Computed values

| Compound | Space group | lab value | Theory | Cell volume per atom [Å³ per atom] |
|---|---|---|---|---|
| wurtzite InSb | P63mc | InSb (F-43m): volume 33.98 Å³/atom (diffraction) | MS2 | 34.5 |